Calculated properties

| Compound | Space group | System | Method | Result | experiment |
|---|---|---|---|---|---|
| Ni3Pd | P63/mmc | - | PET-OMat-S (machine-learned potential) | single-crystal elastic constant C44 44.16 GPa; isotropic Poisson ratio (VRH) 0.355; polycrystalline P-wave velocity 5.230 km s⁻¹; shear sound speed (polycrystalline) 2.481 km s⁻¹; θD from elastic constants 362.7 K | - |
| hexagonal delafossite ScCuO2 | - | - | PET-OMAD-S (machine-learned potential) | single-crystal elastic constant C44 6.31 GPa; isotropic Poisson ratio (VRH) 0.399; polycrystalline P-wave velocity 6.298 km s⁻¹; shear sound speed (polycrystalline) 2.587 km s⁻¹; θD from elastic constants 375.1 K | - |
| CsCl-type HgLi | - | - | PBEsol | single-crystal elastic constant C44 32.10 GPa; isotropic Poisson ratio (VRH) 0.285; polycrystalline P-wave velocity 2.571 km s⁻¹; shear sound speed (polycrystalline) 1.409 km s⁻¹; θD from elastic constants 180.7 K | - |
| Ga3AlP4 | P3m1 | - | PET-OMAD-S (machine-learned potential) | single-crystal elastic constant C44 36.05 GPa; isotropic Poisson ratio (VRH) 0.266; HV (empirical estimate) 6.559 GPa; polycrystalline P-wave velocity 6.067 km s⁻¹; shear sound speed (polycrystalline) 3.427 km s⁻¹; θD from elastic constants 416.6 K | - |
| TiWN | R3m | - | SevenNet-l3i5 (machine-learned potential) | single-crystal elastic constant C44 37.91 GPa; isotropic Poisson ratio (VRH) 0.386; polycrystalline P-wave velocity 5.256 km s⁻¹; shear sound speed (polycrystalline) 2.268 km s⁻¹; θD from elastic constants 333.7 K | - |
| ZnTe | - | external pressure of 1.5 GPa | PBEsol | single-crystal elastic constant C44 32.86 GPa; isotropic Poisson ratio (VRH) 0.318; polycrystalline P-wave velocity 3.925 km s⁻¹; shear sound speed (polycrystalline) 2.030 km s⁻¹; θD from elastic constants 225.0 K | ZnTe (B3, F-43m) at ambient pressure: C44 31.3 GPa (single crystal, 295 K); ZnTe (F-43m) at ambient pressure: Poisson's ratio 0.3 (isotropic average of measured elastic constants), longitudinal speed of sound 3.8 km/s (298 K), Debye temperature 223 K |
| tetragonal TiPbO3 | - | external pressure of 10 GPa | PET-OMAD-S (machine-learned potential) | single-crystal elastic constant C44 67.36 GPa; isotropic Poisson ratio (VRH) 0.313; polycrystalline P-wave velocity 5.760 km s⁻¹; shear sound speed (polycrystalline) 3.007 km s⁻¹; θD from elastic constants 443.2 K | TiPbO3 (perovskite, P4mm) at ambient pressure: C44 65 GPa (300 K, Brillouin scattering), Poisson's ratio 0.2 (ceramic, approximate); TiPbO3 (P4mm) at ambient pressure: Debye temperature 337 K (polycrystal, calorimetric, specific heat) |
| L12 Rh3Ti | - | - | PBEsol | single-crystal elastic constant C44 190.0 GPa; isotropic Poisson ratio (VRH) 0.271; polycrystalline P-wave velocity 6.445 km s⁻¹; shear sound speed (polycrystalline) 3.612 km s⁻¹; θD from elastic constants 500.1 K | Debye temperature 526 K (calorimetric) |
| Heusler AlNi2Hf | Fm-3m | - | PBEsol | single-crystal elastic constant C44 56.74 GPa; isotropic Poisson ratio (VRH) 0.363; polycrystalline P-wave velocity 4.986 km s⁻¹; shear sound speed (polycrystalline) 2.314 km s⁻¹; θD from elastic constants 324.9 K | Debye temperature 287 K (calorimetric, low-temperature specific heat) |
| SnGe4C | I-4m2 | - | PET-OMAD-S (machine-learned potential) | single-crystal elastic constant C44 35.20 GPa; isotropic Poisson ratio (VRH) 0.323; HV (empirical estimate) 4.757 GPa; polycrystalline P-wave velocity 4.585 km s⁻¹; shear sound speed (polycrystalline) 2.343 km s⁻¹; θD from elastic constants 286.4 K | - |
| L12 Ir3Zr | Pm-3m | - | PBEsol | single-crystal elastic constant C44 220.5 GPa; isotropic Poisson ratio (VRH) 0.265; polycrystalline P-wave velocity 5.345 km s⁻¹; shear sound speed (polycrystalline) 3.024 km s⁻¹; θD from elastic constants 404.3 K | - |
| Al5MoAgTi | P4/mmm | - | PET-OMat-S (machine-learned potential) | single-crystal elastic constant C44 80.01 GPa; isotropic Poisson ratio (VRH) 0.268; polycrystalline P-wave velocity 6.354 km s⁻¹; shear sound speed (polycrystalline) 3.575 km s⁻¹; θD from elastic constants 472.2 K | - |